Calculated properties

With SCAN+rVV10, we obtain for C3IN in P21/m (fixed C3BrN cell) (remark: doubtful) a hole eff. mass (directional harmonic avg.) of 1.693 m_e. With r2SCAN meta-GGA, we obtain for BaAgSbO4 in P-42c a median optical transition energy of 8.104 eV. Calculations on Cd3GeS3Te in Amm2 (-4.5% equibiaxial strain in (001), other strain components zero) with GLLB-SC yield a hole eff. mass (directional harmonic avg.) of 0.525 m_e. With rVV10+SOC, we obtain for BaGe2 in P6/mmm an atomic volume of 29.5 Å³/atom. In the lab, BaGe2 (I41/amd) shows a volume of 27.93 Å³/atom (diffraction). With HSE06 hybrid DFT, we obtain for LiCuGeSe3 in P1 a lattice constant a of 6.805 Å, a lattice parameter b of 6.865 Å, a c of 6.970 Å, a density of 4.668 g/cm^3, an average distance from each atom to its closest neighbor of 2.384 Å and a min. Se–1NN distance of 2.309 Å. Calculations on Al5GaP5As in Pmm2 with HSE06 hybrid DFT yield a calculated minimum direct band gap of 2.187 eV. With GLLB-SC, we obtain for CaMg5Se6 in C2/m (biaxially strained by +0.8% in the (100) plane) a calculated minimum direct band gap of 4.484 eV. With r2SCAN meta-GGA, we obtain for LiNaAl2Se4 in I-42m (on the lattice of LiAgAl2Se4) a hole eff. mass (directional harmonic avg.) of 1.279 m_e, a Hill-averaged shear modulus G_H of 11.05 GPa, a VRH Young's modulus of 30.89 GPa, a C11 of 64.20 GPa and a C12 of 52.28 GPa. Calculations on InPt5Pd2 in I4/mmm with SOGGA11 yield an atomic volume of 15.7 Å³/atom. With WC, we obtain for Hf4Ga2GeC in P-3m1 (remark: doubtful: it includes the strain energy of another functional's geometry) a formation energy from the elements of -0.54 eV atom⁻¹. With r²SCAN+D3(BJ), we obtain for Se in R-3m (8 GPa) a relative volume change of -17.52 %. Calculations on ordered Cd0.4Mg0.6S0.6Se0.4 in Imm2 (biaxially strained by +1.6% in the (010) plane) with r2SCAN meta-GGA yield a strain energy E_s of 3.347 meV atom⁻¹ and an average in-plane stress (tensile positive) of 1.421 GPa. Calculations on Pt3AgGa2 in P4/mmm with PET-OMAD-S (machine-learned potential) yield a Hill-averaged shear modulus G_H of 45.50 GPa, a VRH Young's modulus of 125.8 GPa, a C11 of 251.3 GPa, a C12 of 139.2 GPa, a C13 of 154.0 GPa and a C33 of 212.3 GPa. With MACE-MPA-0 (machine-learned potential), we obtain for NbVF6 in I4/mmm (+2% equibiaxial strain in (110), other strain components zero) a strain energy E_s of 8.797 meV atom⁻¹ and an average in-plane stress (tensile positive) of 3.818 GPa. Calculations on V3Co4Ge4 in Immm with PET-OMat-S (machine-learned potential) (remark: without LO-TO splitting) yield a maximum zone-center phonon frequency (no LO-TO splitting) of 349 1/cm. Calculations on In5AlP5Sb in Pmm2 with GFN1-xTB (tight binding) yield an atomic volume of 26.5 Å³/atom. Calculations on BaCaAsBr in R-3m with DFT (PBEsol) (remark: without LO-TO splitting) yield a maximum zone-center phonon frequency (no LO-TO splitting) of 202 1/cm. Calculations on ordered Cd0.8Hg0.2Te0.4Se0.6 in Cm with SevenNet-l3i5 (machine-learned potential) yield a formation energy from the elements of -0.47 eV atom⁻¹. With r2SCAN meta-GGA, we obtain for BiGaCl6 in R-3 a formation energy from the elements of -1.14 eV atom⁻¹. Calculations on Ti2PtCuAl2 in P-6m2 (uniaxial [1-100] strain of -1.6%) with CHGNet 0.3.0 (machine-learned potential) yield an atomic volume of 15.1 Å³/atom. Calculations on Fe3CoNi4 in C2/m with MACE-MPA-0 (machine-learned potential) yield a formation energy from the elements of -0.05 eV atom⁻¹. With DFT (PBEsol), we obtain for Mg2TeO5 in Cmcm a formation energy from the elements of -1.99 eV atom⁻¹. Calculations on Ti10ON in P-1 with HSE06 hybrid DFT yield a calculated band gap E_g of 0.00 eV. With DFT (PBEsol), we obtain for Cr4ZrSe8 in P-3m1 (spin-polarized, FM) an atomic volume of 19.4 Å³/atom. Calculations on WMoCo in P3m1 with EAM (force field) yield an atomic volume of 15.4 Å³/atom. Calculations on NbN in Fm-3m (1.5 GPa) with vdW-DF2 (remark: doubtful) yield a near-Fermi-level density of states (DOS, window half-width ≈ 0.2 eV) of 0.520 states/eV per atom. With DFT (PBEsol), we obtain for Ba6NiCu in P-31c a near-Fermi-level density of states (DOS, window half-width ≈ 0.4 eV) of 0.954 states/eV per atom, a Hill-averaged shear modulus G_H of 8.10 GPa, a VRH Young's modulus of 20.11 GPa, a C11 of 23.77 GPa, a C12 of 7.66 GPa and a C13 of 6.59 GPa. With HSE06 hybrid DFT, we obtain for La2Rh4FeBi3 in P-4m2 (remark: not the ground state) a magnetization M of 0.27 μB/atom. Calculations on NiIn4 in I4/mmm with DFT (PBEsol) yield a near-Fermi-level density of states (DOS, window half-width ≈ 0.2 eV) of 0.449 states/eV per atom. With DFT (PBEsol), we obtain for ordered Zn0.25Hg0.75S0.25Te0.75 in Pmm2 a formation energy from the elements of -0.21 eV atom⁻¹. Calculations on CO2 in P42/mnm (1 GPa) with HSE06+D3 yield a calculated minimum direct band gap of 8.907 eV. With SevenNet-0 (machine-learned potential), we obtain for Nb2Co3Mo in R-3m (remark: without LO-TO splitting) a maximum zone-center phonon frequency (no LO-TO splitting) of 266 1/cm.